Task: estimate the HISS result for K2FeGeTe4 [I-42m, no. 121] (remark: doubtful: the cell isn't fully relaxed).
Answer: calculated widest DOS gap near the Fermi level EF 1.449 eV, calculated gap between the highest occupied and lowest unoccupied levels 1.449 eV and highest spin magnetic moment among all atomic sites 3.718 Bohr magnetons

Q: What does HSE06+D3(BJ) give for In2Ga2SeTe3 [P3m1, no. 156]?
A: The calculated widest DOS gap near the Fermi level EF is 0.470 eV and the calculated gap between the highest occupied and lowest unoccupied levels is 0.470 eV.

Q: What does HSE06 give for the neutral O vacancy (V(O)) (4-fold site) in BaNiSe2O8 [R-3, no. 148] (supercell of 36 atoms)?
A: The calculated widest DOS gap near the Fermi level EF is 4.379 eV, the calculated gap between the highest occupied and lowest unoccupied levels is 4.379 eV, the net magnetic moment of the simulation cell (spin only) is 6 Bohr magnetons and the highest spin magnetic moment among all atomic sites is 1.778 Bohr magnetons.

Q: What does r2SCAN+D3(BJ) give for a substitutional Sb impurity at the As site (Sb(As)) in AlAsO4 [P2_1, no. 4] (1 out of 8)?
A: The calculated widest DOS gap near the Fermi level EF is 4.593 eV and the calculated gap between the highest occupied and lowest unoccupied levels is 4.593 eV.

Q: What does evGW0@r2SCAN give for Cs2KRhF6 [Fm-3m, no. 225]?
A: The calculated widest DOS gap near the Fermi level EF is 6.862 eV and the calculated gap between the highest occupied and lowest unoccupied levels is 6.862 eV.

Task: estimate the LC-ωPBE result for S substituting for Se in MnHgC4N4Se4 [P1] (1 in 8).
Answer: calculated widest DOS gap near the Fermi level EF 8.095 eV, calculated gap between the highest occupied and lowest unoccupied levels 8.095 eV, net magnetic moment of the simulation cell (spin only) 10 Bohr magnetons and highest spin magnetic moment among all atomic sites 4.207 Bohr magnetons

Q: What does BEEF-vdW give for Pb3Sn3Se2Te4 [Cm, no. 8]?
A: The calculated widest DOS gap near the Fermi level EF is 0.368 eV and the calculated gap between the highest occupied and lowest unoccupied levels is 0.368 eV.

Task: estimate the DD-RSH-CAM result for a substitutional Sb impurity at the Zn site (Sb(Zn)) (site 1 of 5) in MgZn5SSe5 [Cm, no. 8] (1 out of 15).
Answer: calculated widest DOS gap near the Fermi level EF 1.442 eV, calculated gap between the highest occupied and lowest unoccupied levels 1.442 eV, net magnetic moment of the simulation cell (spin only) 1 Bohr magnetons and highest spin magnetic moment among all atomic sites 0.514 Bohr magnetons

Q: What does HSE06 give for a substitutional F impurity at the O site (F(O)) in TlSbO3 [R-3, no. 148] (1 out of 18) (remark: doubtful: it relaxed to a cell whose proportions differ from the given one's by over 8%)?
A: The calculated widest DOS gap near the Fermi level EF is 1.644 eV, the calculated gap between the highest occupied and lowest unoccupied levels is 1.424 eV, the net magnetic moment of the simulation cell (spin only) is 1 Bohr magnetons and the highest spin magnetic moment among all atomic sites is 0.157 Bohr magnetons.

Task: estimate the LDA result for Be3ZnS3Se [R3m, no. 160].
Answer: calculated widest DOS gap near the Fermi level EF 1.901 eV and calculated gap between the highest occupied and lowest unoccupied levels 1.901 eV

Task: estimate the PBEsol+D3(BJ) result for the neutral Cs vacancy (V(Cs)) (7-fold site) in Cs2LiPO4 [Cmc2_1, no. 36] (supercell of 32 atoms).
Answer: calculated widest DOS gap near the Fermi level EF 4.630 eV and calculated gap between the highest occupied and lowest unoccupied levels 0.000 eV

Task: estimate the DD-RSH-CAM result for cotunnite HfO2 [Pnma, no. 62].
Answer: calculated widest DOS gap near the Fermi level EF 5.910 eV and calculated gap between the highest occupied and lowest unoccupied levels 5.910 eV
In the lab, HfO2 (phase not stated) shows a band gap of 5.8 eV (approximate).

Q: What does HSE06 give for Ag4Hg2Sn2S5ClSe2 [Cm, no. 8] (two solute atoms far from each other)?
A: The calculated widest DOS gap near the Fermi level EF is 1.085 eV and the calculated gap between the highest occupied and lowest unoccupied levels is 1.085 eV.

Q: What does HSE06 give for a substitutional Cl impurity at the Se site (Cl(Se)) (site 1 of 6) in Cs2ZnP2Se6 [P-1, no. 2] (1 out of 24)?
A: The calculated widest DOS gap near the Fermi level EF is 1.379 eV, the calculated gap between the highest occupied and lowest unoccupied levels is 1.262 eV, the net magnetic moment of the simulation cell (spin only) is 1 Bohr magnetons and the highest spin magnetic moment among all atomic sites is 0.245 Bohr magnetons.

Task: estimate the GW (G₀W₀@r2SCAN) result for Se substituting for Te (site 2 of 3) in BaLaCuTe3 [Pnma] (8.33% Se).
Answer: calculated widest DOS gap near the Fermi level EF 1.339 eV and calculated gap between the highest occupied and lowest unoccupied levels 1.339 eV

Q: What does RS-DDH give for Mo4S2Se5Te [Pm, no. 6]?
A: The calculated widest DOS gap near the Fermi level EF is 1.033 eV and the calculated gap between the highest occupied and lowest unoccupied levels is 1.033 eV.

Q: What does HSE06 give for a substitutional Sc impurity at the Cu site (Sc(Cu)) in stannite-type Cu2CdSnSe4 (1 out of 10) (remark: doubtful)?
A: The calculated widest DOS gap near the Fermi level EF is 0.539 eV.
As measured, undoped Cu2CdSnSe4 (I-42m) has a band gap of 0.96 eV.

Task: estimate the PBEsol result for MnB2GeO6 [R-3].
Answer: calculated widest DOS gap near the Fermi level EF 2.037 eV and calculated gap between the highest occupied and lowest unoccupied levels 2.037 eV

Task: estimate the HSE06 result for a substitutional Au impurity at the Cd site (Au(Cd)) (site 3 of 5) in MgCd5S4Te2 [Cm, no. 8] (1 out of 15).
Answer: calculated widest DOS gap near the Fermi level EF 1.115 eV and calculated gap between the highest occupied and lowest unoccupied levels 0.000 eV

Q: What does HSE06 give for In4Al3P5Sb2 [Cm, no. 8]?
A: The calculated widest DOS gap near the Fermi level EF is 1.208 eV and the calculated gap between the highest occupied and lowest unoccupied levels is 1.208 eV.

Task: estimate the HSE06 result for RbK4CuO2Se [P4/mmm, no. 123].
Answer: calculated widest DOS gap near the Fermi level EF 2.643 eV and calculated gap between the highest occupied and lowest unoccupied levels 2.643 eV

Task: estimate the r2SCAN+SOC result for a substitutional As impurity at the P site (As(P)) in BaTiP2S8 [P-3, no. 147] (1 out of 6).
Answer: calculated widest DOS gap near the Fermi level EF 0.884 eV and calculated gap between the highest occupied and lowest unoccupied levels 0.884 eV

Task: estimate the HSE06 result for Cl substituting for O (site 2 of 6) in Ca4LaB3O10 [Cm] (1 in 20).
Answer: calculated widest DOS gap near the Fermi level EF 2.741 eV, calculated gap between the highest occupied and lowest unoccupied levels 2.346 eV, net magnetic moment of the simulation cell (spin only) 1 Bohr magnetons and highest spin magnetic moment among all atomic sites 0.114 Bohr magnetons

Task: estimate the DD-r2SCANH result for palmierite-type Ba3Nb2O8.
Answer: calculated widest DOS gap near the Fermi level EF 7.525 eV and calculated gap between the highest occupied and lowest unoccupied levels 7.525 eV